Computed values

[r2SCAN] Ba2Sr2Ca(BO3)3Cl in C2221: electronic dielectric permittivity εel (r2SCAN meta-GGA) = 3.04
[r2SCAN] Mg2ZrO4 in C2/c: theoretical Eg^dir = 4.72 eV
[r2SCAN] Mg3InN3 in P63/mmc: magnetization M = 0.00 μB/atom
[r2SCAN] CuIrO2 in P-1: volumetric mass density = 10.95 g/cm³, energy above the convex hull of competing phases = 84 meV/atom, cohesive energy of the solid = 4.83 eV atom⁻¹, total DOS at the Fermi energy = 0.45 per eV per atom
[r²SCAN+U+rVV10] NiCoSnO5 in P21/c: energy above the convex hull of competing phases = 65 meV/atom
[r2SCAN] VO2F in Cc: theoretical band gap Eg = 1.82 eV
[r2SCAN] Nb2MoO6 in P21/c: volumetric mass density = 6.14 g/cm³, energy above the convex hull of competing phases = 21 meV/atom, cohesive energy of the solid = 6.53 eV atom⁻¹
[r2SCAN] LaCe2H6 in Immm: volume = 14.5 Å³ per atom
[r²SCAN+rVV10] La4AsO2 in P3m1: volume = 27.7 Å³ per atom
[r2SCAN] LaFeGa4Ge2 in P4/mmm: max. atomic moment = 1.95 Bohr magnetons, saturation magnetisation μ_0M_s = 0.00 T, magnitude of the spin polarisation P at the Fermi energy = 0.00 %, E(lowest non-FM order) − E(FM) = -100 meV per magnetic atom
[r²SCAN+rVV10] Au4S in Pm: volume = 19.5 Å³ per atom
[r²SCAN+rVV10] Sc2CHF in R-3m: shear modulus = 47 GPa, Young's modulus E = 117 GPa
[r2SCAN] Cr5In3Si2 in P-1: max. atomic moment = 3.15 Bohr magnetons, saturation magnetisation μ_0M_s = 0.00 T, magnitude of the spin polarisation P at the Fermi energy = 0.00 %
[r2SCAN] MgNi3P2 in Pmmn: magnetization M = 0.00 μB/atom
[PBEsol] Ni3CuGe3Si in Pm: heat of formation = -0.29 eV atom⁻¹
[r2SCAN] Mn2NiCu in I4/mmm: incompressibility = 134 GPa
[HSE06] zabuyelite (Li2CO3) in C2/c: HSE06 Young's modulus = 73 GPa, shear modulus = 29 GPa, B = 58 GPa, G_min = 11.0 GPa, relative contribution of the least compressible direction to the bulk compressibility = 7.5 %; vs experiment: bulk modulus 31.5 GPa (powder, high-pressure neutron diffraction)
[r2SCAN] MnZn2As2 in P-3m1: volumetric mass density = 5.99 g/cm³, cohesive energy of the solid = 2.63 eV atom⁻¹, total DOS at the Fermi energy = 0.018 per eV per atom
[r2SCAN] K3RuNb2O6(BO3)2 in Ima2: heat of formation = -2.39 eV atom⁻¹
[r2SCAN] NbFe4Si2 in P42/mnm: magnetization M = 1.31 μB/atom
[r²SCAN+U] Cu2Cr2GeO6 in C2/m: spin-spiral energy gain over the lowest collinear state = 0.0 meV per magnetic atom, spin-spiral rotation angle per unit length = 0 ° per nm, spin-spiral turn angle between the closest neighbors that turn, measured from collinear alignment = 0.00 deg
[r²SCAN+U] MnF3 in I41/a: magnetization M = 1.00 μB/atom
[r²SCAN+rVV10] RuSiO6 in C2: volume = 14.9 Å³ per atom
[r2SCAN] Ti2TaN2 in R-3m: volumetric mass density = 8.68 g/cm³, energy above the convex hull of competing phases = 235 meV/atom, cohesive energy of the solid = 6.71 eV atom⁻¹, total DOS at the Fermi energy = 0.39 per eV per atom
[r²SCAN+rVV10] NaHgAs in Cmcm: volumetric mass density = 6.42 g/cm³, energy above the convex hull of competing phases = 38 meV/atom, cohesive energy of the solid = 1.95 eV atom⁻¹
[r²SCAN+DMFT at 600 K with a fixed double counting, paramagnetic] Mo4Fe4GeSi3 in Pmn21, double counting: fixed, bands: r2scan, kelvin: 600: DMFT gap in the paramagnetic phase = 0.0 eV, correlation-induced mass enhancement calculated with DMFT = 1.28, Sommerfeld parameter γ per f.u. in dynamical mean-field theory (DMFT) = 15.0 mJ/(mol K²), largest PM-state long-lived site magnetic moment along one axis calculated with DMFT = 0.19 Bohr magnetons, largest instantaneous local magnetic moment along one axis from DMFT = 1.75 Bohr magnetons
[r²SCANh] Mg2WH8 in I-42m: theoretical band gap Eg = 3.18 eV
[r2SCAN] Ra2Mn3CuAs3Te in P4/nmm: max. atomic moment = 3.99 Bohr magnetons, saturation magnetisation μ_0M_s = 0.00 T, E(lowest non-FM order) − E(FM) = -419 meV per magnetic atom
[r²SCAN+rVV10] NiCoTe3 in C2/m: volumetric mass density = 8.00 g/cm³, energy above the convex hull of competing phases = 29 meV/atom, cohesive energy of the solid = 3.67 eV atom⁻¹, total DOS at the Fermi energy = 0.40 per eV per atom
[r2SCAN] ZnWN2(0001) slab in P63/mmc: valence band maximum below the vacuum level = 4.38 eV
[r2SCAN] Ga4O5 in P21: volume = 11.8 Å³ per atom
[r²SCAN+rVV10] ZnGaPO in P3: volumetric mass density = 4.84 g/cm³, energy above the convex hull of competing phases = 95 meV/atom, cohesive energy of the solid = 3.80 eV atom⁻¹